Calculated properties

compound; space group; case; theory; remark; result; observed
defect chalcopyrite HgAl2Se4; I-4; -; PET-OMAD-S (machine-learned potential); -; bulk modulus B0 36 GPa; bulk modulus = 66 GPa (defect chalcopyrite, second-order Birch-Murnaghan fit, high-pressure X-ray diffraction)
Ba5Sb4O15; P-3m1; -; DFT (PBEsol); -; wavenumber of the lowest-lying optical phonon at the Brillouin zone centre (negative if imaginary) 56.06 cm⁻¹; -
SnGe8Pb3; Pmm2; -; PET-MAD-S 1.6 (machine-learned potential); without LO-TO splitting; highest Γ-point phonon frequency 254 cm⁻¹; -
CaSeO4; Pmn2_1; -; r2SCAN meta-GGA; without LO-TO splitting; highest Γ-point phonon frequency 911 cm⁻¹; -
zinc-blende GaN; F-43m; -; HSE06 hybrid DFT; -; calculated minimum vertical band gap 3.003 eV; band gap = 3.3 eV (zincblende, 0 K, direct)
Mg4NiZn3; P4/mmm; -; DFT (PBEsol); -; bulk modulus B0 63 GPa; -
Cu2AlGaO4; P-6m2; 2:2 superlattice; DFT (PBEsol); -; ΔHf -1.77 eV atom⁻¹; -
MgHg2S3; P3m1; -; r2SCAN meta-GGA; -; directionally averaged hole effective mass (harmonic mean) 0.232 m_e; -
HfSe3; P2_1/m; -; r2SCAN+D3(BJ); -; "a 5.398 Å; b 3.724 Å; unit-cell edge length c 9.456 Å; density 7.321 g/cm^3; mean distance to the closest neighbouring atom 2.531 Å; conventional unit cell angle β 97.57 deg"; a = 5.379 Å (295 K, powder X-ray diffraction, on the paper's own axes)
Hg2Zn3SSe4; R3m; +3.6% biaxial strain parallel to (11-20), zero out-of-plane strain; HSE06 hybrid DFT; -; calculated bandgap energy 0.53 eV; -
Mg6SiO8; Fm-3m; -; r2SCAN meta-GGA; -; directionally averaged hole effective mass (harmonic mean) 2.491 m_e; -
B2 IrAl; Pm-3m; -2.25% uniaxial strain along [001], other dimensions held; revTPSS; -; "mean density of states in a window of roughly ±0.2 eV centred on EF 0.302 states/eV per atom; average vF 3.362 10⁵ m/s; energy relative to the unstrained structure 9.549 meV/atom; uniaxial normal stress (compression negative) -10.13 GPa"; -
Pd5GaSe; P4/mmm; -; rSCAN; -; mean density of states in a window of roughly ±0.2 eV centred on EF 0.496 states/eV per atom; -
Nb5Ga; P2/m; -1.5% uniaxial strain parallel to [100]; r2SCAN meta-GGA; without LO-TO splitting; highest Γ-point phonon frequency 244 cm⁻¹; -
rhombohedral Sb; R-3m; +0.5% biaxial strain parallel to (11-20); r2SCAN+D3(BJ)-ATM; -; "energy relative to the unstrained structure 0.346 meV/atom; ⟨σ∥⟩ (tension positive) 0.359 GPa"; -
Ga2In2N3As; Cm; -; DFT (PBEsol); without LO-TO splitting; highest Γ-point phonon frequency 509 cm⁻¹; -